DFT results

crystal; symmetry; case; functional; remark; result; measured
D022 TaAl₃; -; under 4 GPa; SCAN; -; electronic DOS in a window of about ±0.2 eV centered on the Fermi energy 0.119 states/eV per atom; -
Au2V3S6Te; P-62m; on the lattice of Ag2V3S6Te; rSCAN; doubtful: the average over energy may be far from the value at the Fermi level itself, and can even change the other way; electronic DOS in a window of about ±0.4 eV centered on the Fermi energy 0.445 states/eV per atom; -
Janus SnSSe; P3m1; -0.5% biaxial strain in the (0001) plane; PBE+D3(BJ); -; perpendicular strain ε_⊥ along the (0001) normal 0.473 %; -
O3-NaCoO₂; R3̄m, No. 166; +3% [11̄00] uniaxial strain; DFT-LDA; doubtful; hole eff. mass (directional harmonic avg.) 4.433 mₑ; -
ordered PbS₀.₂₅Se₀.₂₅Te₀.₅; P2/m, No. 10; -; HSE06 hybrid DFT; -; computed lowest direct bandgap 1.032 eV; -
Mn₂PCl; P3m1, No. 156; -; DFT (PBE); not the ground state; "electronic DOS in a window of about ±0.2 eV centered on the Fermi energy 0.723 states/eV per atom; average band velocity magnitude at E_F 1.576 10⁵ m/s; spin polarization around the Fermi energy -61.16 %; largest atomic spin magnetic moment 3.433 μ_B"; -
ordered CuIn₀.₅Al₀.₅O₂; P3̄m1, No. 164; -; DFT (PBEsol); -; lowest zone-centre optic mode frequency (negative when imaginary) 45.47 1/cm; -
HgBr₂; P4₂/nmc, No. 137; biaxially strained by -2% in the (001) plane; DFT-LDA; -; V/N 31 Å³ per atom; unstrained HgBr2 (Cmc21): volume 32.73 Å³/atom (diffraction)
ordered Ga₀.₇₅Al₀.₂₅N; P4̄3m, No. 215; uniaxial strain ∥ [111]: +1%, transverse dimensions constant; HSE06@PBE; -; computed lowest direct bandgap 3.294 eV; Ga0.75Al0.25N (alloy, P63mc): band gap 3.95 eV (film, 106 nm, 300 K, spectroscopic ellipsometry)
NiFeCr4S8; F-43m; -; DFT (PBEsol); not the ground state; E_form -0.6 eV per atom; -
TaO₂; -; 2D form; r2SCAN meta-GGA; -; work function 7.0 eV; -
NiCu; Pm3̄m, No. 221; -; vdW-DF-C09; -; "average band velocity magnitude at E_F 2.074 10⁵ m/s; largest atomic spin magnetic moment 0.157 μ_B"; -